DFT results

We ran OFR2 on NbMo$_{8}$ (I4/mmm) and found that its N(E) within ~0.2 eV of E$_{F}$ is 0.529 states/eV per atom.
When ThSi2-type YSi2 (I41/amd) is calculated with DFT (PBEsol), the average volume per atom is 18.7 Å³/atom. Experiment gives YSi2 (P6/mmm) a volume of 17.53 Å³/atom (diffraction).